Simulation summary

revTPSS run on Rb2In2(Te4O10)(TeO3)2 in P-1 finished: V/N = 17.9 Å³/atom; vs measured: volume 17.27 Å³/atom (298 K, diffraction)
SCAN run on ferroelectric NaNO2 finished: V/N = 12.7 Å³/atom; vs measured: volume 13.83 Å³/atom (diffraction)